Simulation summary

DFT-PBEsol run on PbO, 2D sheet, both in-plane lattice constants changed by +1% finished: mean electron mass = 0.38 electron masses
GW (G0W0 from PBE) run on rhombohedral AlLaO3 finished: calculated smallest direct gap = 5.891 eV [experiment: band gap 5.6 eV (single crystal, optical measurement)]
rev-vdW-DF2 run on B2NP (No. 12) finished: lowest optical phonon at the zone centre (negative if imaginary) = 43.53 cm⁻¹
DFT-PBEsol run on Hf2GeSiO8 (Cmm2) finished: calculated smallest direct gap = 2.739 eV
PET-OMat-S (machine-learned potential) run on TiHfN (No. 6) finished: volume = 14 Å³ per atom
DFT-PBEsol run on Ga2In2P3As (No. 160), (0001) biaxial strain, ε = +3% finished: strain normal to the (0001) plane = -1.535 %
PBE+D3(BJ) run on MoTaS3Se (No. 164) finished: calculated band gap = 0.0 eV
DFT-PBE run on W2TaTiN4 (No. 156) finished: volume = 12 Å³ per atom
DFT-PBEsol run on Al3In3P2As4 (No. 8), (010) biaxial strain, ε = +0.8% finished: volume = 25 Å³ per atom
DFT-PBEsol run on A15 NiV3 finished: density of states within about 0.2 eV of the Fermi level = 1.347 states/eV per atom
DFT (r2SCAN) run on Au3CsO2 (No. 164) finished: hole mass (harmonic mean over directions) = 0.670 m_e
RPBE+D3 run on Na2CuClBr2 (P3m1) finished: mean electron mass = 0.33 electron masses
PBE+D3(BJ) run on GaIn3Se2S2 (No. 156) finished: volume = 27 Å³ per atom
MACE-MPA-0 (machine-learned potential) run on La2Mn2O3Se2 (I4/mmm) finished: volume = 19 Å³ per atom
rigid-ion Morse (force field) run on Ti2SrBaO6 (No. 25) (remark: doubtful) finished: volume = 12 Å³ per atom
DFT-PBEsol run on Ge3Si3N8 (Pm), +1% biaxial strain in the (010) plane finished: mean in-plane stress, positive in tension = 4.562 GPa